According to r²SCAN, CoNiSe<sub>4</sub> (Pca2<sub>1</sub>) has an E<sub>f</sub> of -0.32 eV atom⁻¹.
At the HSE06+D3 level, Cu<sub>3</sub>SF (Pbcm) shows a computed smallest valence-to-conduction band separation at the same k-point of 1.42 eV and a density of 6.07 g/cm³.
At the r²SCAN level, ZnGeO<sub>2</sub> (P2<sub>1</sub>2<sub>1</sub>2<sub>1</sub>) shows a magnetic moment per atom of 0.00 μB per atom.
According to r²SCAN+DMFT at 600 K with a fixed double counting, paramagnetic, Sn<sub>3</sub>Fe<sub>13</sub> (Pm-3m) (double counting: fixed, bands: r2scan, kelvin: 600) has a band gap of the paramagnetic state from DMFT of 0.0 eV, a largest screened local moment along one axis from paramagnetic DMFT of 2.52 Bohr magnetons and a largest equal-time local moment along one axis in DMFT of 2.71 Bohr magnetons.
At the r²SCAN level, WRhYO<sub>6</sub> (Pna2<sub>1</sub>) shows an E<sub>f</sub> of -2.43 eV atom⁻¹.
According to r²SCAN, cubic SrCl<sub>2</sub> has a volume per atom of 28.5 Å3/atom. In experiments on it, the volume is 28.23 Å³/atom (diffraction).
According to r²SCAN+rVV10, Cu3AsP (Cmcm) has a volume per atom of 15.6 Å3/atom.
According to HSE, Fe<sub>3</sub>Ag<sub>5</sub>F<sub>14</sub> (R-3m) has a computed bandgap of 2.23 eV.
According to r²SCAN, CrN (P-6m2) (without spin polarization) has an E<sub>f</sub> of -0.49 eV atom⁻¹. When CrN (Fm-3m) is measured, the formation enthalpy is -117.2 kJ/mol (298 K).
According to r²SCAN, antiperovskite PtMn<sub>3</sub>N has a largest atom-resolved magnetic moment of 3.39 Bohr magnetons, a magnetization of 0.00 T, an absolute value of the spin polarization at E<sub>F</sub> of 0.00 % and an energy of the lowest non-ferromagnetic order relative to the ferromagnetic state of -109 meV per magnetic atom.
At the r²SCAN+rVV10 level, NbCo<sub>2</sub>Te<sub>6</sub> (P-3m1) shows a volume per atom of 24.1 Å3/atom.
According to HSE, SbI<sub>2</sub>Cl (P-1) has a computed bandgap of 2.88 eV.
At the r²SCAN level, the (100) surface plane of Cr<sub>4</sub>MnCu<sub>3</sub>O<sub>12</sub> (Im-3) shows a surface energy σ of 1.36 J/m².
According to r²SCAN+rVV10, MgNiFeSnSe4 (Pc) has a volume per atom of 21.6 Å3/atom.
At the r²SCAN+rVV10 level, Ga<sub>2</sub>Se<sub>2</sub>S (Cc) shows a computed bandgap of 1.76 eV.
At the r²SCAN level, Al<sub>3</sub>AgO<sub>5</sub> (P-62m) shows an E<sub>f</sub> of -2.73 eV atom⁻¹.
At the r²SCAN level, Ca2La2O5 (C2/m) shows an E<sub>f</sub> of -3.41 eV atom⁻¹.
According to r²SCAN, KTlBiF6 (Pc) has a density of 6.21 g/cm³, an energy above the convex hull of competing phases of 22 meV/atom and an atomisation energy per atom of 3.68 eV atom⁻¹.
According to r²SCAN+rVV10, the (211) surface plane of chalcopyrite SnZnSb<sub>2</sub> has a surface energy σ of 0.67 J/m².
At the r²SCAN+U level, Mn<sub>20</sub>Li<sub>7</sub>O<sub>40</sub> (Cm) (remark: the magnetic order is undecided) shows a magnetic moment per atom of 0.88 μB per atom.
At the HSE level, MoO2F2 (P63) shows a computed smallest valence-to-conduction band separation at the same k-point of 5.15 eV.
According to r²SCAN+rVV10, AlMn<sub>3</sub>MoAs<sub>4</sub> (C2/m) has an E<sub>f</sub> of -0.35 eV atom⁻¹.
At the r²SCAN level, the (001) surface plane of CaBaB<sub>4</sub>C<sub>4</sub> (P4/mbm) shows a surface energy σ of 0.92 J/m².
According to r²SCAN, GaLaO<sub>3</sub> (P2<sub>1</sub>/m) has a computed smallest valence-to-conduction band separation at the same k-point of 4.45 eV. Experiment gives GaLaO3 (Pnma) a band gap of 4.4 eV.
According to r²SCAN, LaAl2 (I41/amd) has a shear modulus G of 47 GPa and an E-modulus of 114 GPa.
According to r²SCAN+rVV10, AgGeF<sub>3</sub> (P2<sub>1</sub>/c) has a density of 5.06 g/cm³, an energy above the convex hull of competing phases of 47 meV/atom and an atomisation energy per atom of 3.91 eV atom⁻¹.
At the r²SCAN+U level, RhScNiO<sub>5</sub> (Cc) shows a largest atom-resolved magnetic moment of 1.34 Bohr magnetons, a magnetization of 0.00 T and an absolute value of the spin polarization at E<sub>F</sub> of 83 %.
According to r²SCAN+U, GaNiO<sub>3</sub> (Ibca) has a largest atom-resolved magnetic moment of 1.05 Bohr magnetons and an energy of the lowest non-ferromagnetic order relative to the ferromagnetic state of 3 meV per magnetic atom.
At the r²SCAN+rVV10 level, WIrO<sub>5</sub> (Pnma) shows an E<sub>f</sub> of -1.51 eV atom⁻¹.
According to r²SCAN+rVV10, Sb3Te5 (P2/c) has a magnetic moment per atom of 0.00 μB per atom.
According to r²SCAN, LuLa<sub>3</sub>O<sub>6</sub> (Ia-3) has a computed bandgap of 3.09 eV.
At the r²SCAN level, PdNi<sub>3</sub>Cr<sub>3</sub> (Amm2) shows a magnetic moment per atom of 0.00 μB per atom.